Computed values

Task: estimate the r2SCAN result for a (20$\bar{2}$1) slab of LaPd$_6$Ga$_4$ in P$\bar{6}$m2, #187 (outermost layer Ga, subsurface Pd$_2$Ga$_2$).
Answer: workfunction 4.2 eV

Task: estimate the r²SCAN+U result for the (101) surface of ZnMn2O4 in I41/amd (ending in half a plane of Mn over Zn, from the bulk band edges).
Answer: valence band maximum below the vacuum level 4.3 eV

Task: estimate the r²SCAN+U result for a neutral oxygen vacancy in wolframite-type nickel molybdate in P2/c, #13 (4g site at (0.28, 0.39, 0.43), under O-rich conditions).
Answer: E$_{form}$ 4.0 eV

Q: What does r2SCAN give for a (310) slab of Ta$_5$Sb$_4$ in I4/m, #87 (outermost layer Sb (out of TaSb), subsurface Ta, Sb, Ta (out of TaSb) and Ta)?
A: The workfunction is 4.6 eV.

Q: What does r2SCAN give for AlB2-type titanium diboride in P6/mmm, #191?
A: The volume per atom is 9 Å^3/atom.
Measurements on it find a volume of 8.59 Å³/atom (diffraction).

Q: What does r²SCAN with HSE06 band edges give for interstitial H in CaB4O7 in Pmn21 (in the growth that favours it most)?
A: The defect formation energy at the valence band maximum (q = +1) is -2.21 eV and the defect formation energy at the valence band maximum (q = -1) is 7.53 eV.

Q: What does r2SCAN give for a (20$\bar{1}$) slab of RbNdW$_2$O$_8$ in C2/c, #15 (outermost layer O (out of 3 O), subsurface 2 O (out of 3 O), W, O, RbNd, O, W, 3 O, 3 O and W, from the bulk band edges) (remark: 4f levels left out)?
A: The electron affinity is 2.7 eV.

Q: What does DD-RSH-CAM give for a native oxygen interstitial in Ag$_2$CdO$_4$ in I4$_1$/a, #88?
A: The ε(+/0) − E$_v$ is 1.28 eV and the E$_c$ − ε(+/0) is 1.29 eV.

Task: estimate the r²SCAN with HSE06 band edges result for substitutional fluorine on the oxygen site in Al$_4$GeO$_8$ in C2/m, #12 (Wyckoff position 4i (0.17, 0, 0.22), at the chemical potential limit that most favours the defect).
Answer: formation energy (E$_F$ = E$_g$/2) 0.68 eV

Task: estimate the r²SCAN with HSE06 band edges result for an oxygen vacancy in Tm$_4$O$_4$(BO$_3$)Cl in P2$_1$/c, #14 (Wyckoff position 4e (0.08, 0.62, 0.59), at the chemical potential limit most favorable to the defect) (remark: further charges may be stable).
Answer: formation energy (E$_F$ = E$_g$/2) 0.59 eV

Q: What does r2SCAN give for the (001) surface of CeCoGa in C2/m (ending in Ce over CoGa)?
A: The surface energy is 1.2 J/m^2.

Task: estimate the r²SCAN with HSE06 band edges result for substitutional oxygen on the sulfur site in SrS$_2$ (strontium disulfide) in I4/mcm, #140 (at the defect's most favorable μ limit) (remark: further charges may be stable).
Answer: formation energy (E$_F$ = E$_g$/2) 2.00 eV

Q: What does r²SCAN with HSE06 band edges give for substitutional magnesium on the copper site in 2H-YCuO$_2$ (at the defect's most favorable μ limit)?
A: The formation energy (E$_F$ = E$_g$/2) is 2.92 eV.

Task: estimate the HSE06 result for substitutional phosphorus on the germanium site complexed with a germanium vacancy in hexagonal germania (remark: the host may rearrange around P_Ge–v_Ge(0); P_Ge–v_Ge can rearrange into a lower defect).
Answer: magnetic moment (q = 0) 1 μB

Q: What does r2SCAN give for a neutral germanium vacancy in zincblende Sn$_{0.5}$Ge$_{0.5}$ (under germanium-rich conditions)?
A: The E$_{form}$ is 1.9 eV.

Task: estimate the r2SCAN result for a neutral gold vacancy in AuSn in Pnma, #62 (under gold-rich conditions).
Answer: E$_{form}$ 0.8 eV

Q: What does r2SCAN give for the (100) surface of half-Heusler YNiBi in F-43m (ending in half a plane of Ni over YBi)?
A: The half the trace of the surface stress tensor (tensile positive) is 0.0 N/m.

Q: What does r²SCAN+rVV10 give for a (001) slab of BiAsSe in C2/m, #12 (outermost layer Se, subsurface Bi)?
A: The workfunction is 4.9 eV.

Q: What does r2SCAN give for a (110) slab of NaCl-type cerium nitride (outermost layer CeN, subsurface CeN)?
A: The surface energy is 1.6 J/m^2.

Q: What does r2SCAN give for a (10$\bar{1}$0) slab of ZrOsGe in P$\bar{6}$2m, #189 (outermost layer Zr, subsurface Ge)?
A: The Zr surface-atom displacement along the outward normal, referenced to the slab center is -0.23 Å.

Q: What does r2SCAN give for a (100) slab of AlTa$_3$N$_4$ in Pm$\bar{3}$m, #221 (outermost layer AlTaN$_2$, subsurface Ta$_2$N$_2$ and, on the other side, outermost layer Ta$_2$N$_2$, subsurface AlTaN$_2$)?
A: The mean direction-averaged surface stress (tensile positive) is 10.4 N/m.

Q: What does DD-RSH-CAM give for an oxygen vacancy in La$_5$O$_2$NS$_4$ in C2/m, #12 (Wyckoff site 4i, x = 0.5, y = 0, z = 0.09) (remark: further charges may be stable)?
A: The ε(2+/+) − E$_v$ is 1.63 eV, the E$_c$ − ε(2+/+) is 1.03 eV, the ε(+/0) − E$_v$ is 2.42 eV and the E$_c$ − ε(+/0) is 0.24 eV.

Q: What does HSE06 give for a (111) slab of podlesnoite (BaCa$_2$(CO$_3$)$_2$F$_2$) (outermost layer O, subsurface O and CaC, from the bulk band edges)?
A: The valence band maximum below the vacuum level is 7.2 eV.

Task: estimate the r²SCAN with HSE06 band edges result for a beryllium antisite on the germanium site in BeCdGe$_2$P$_4$ in I$\bar{4}$, #82 (2b site (0, 0, 0.5), under growth conditions most favorable to the defect) (remark: further charges may be stable).
Answer: defect formation energy at the valence band maximum (q = -1) 2.24 eV and defect formation energy at the valence band maximum (q = -2) 2.67 eV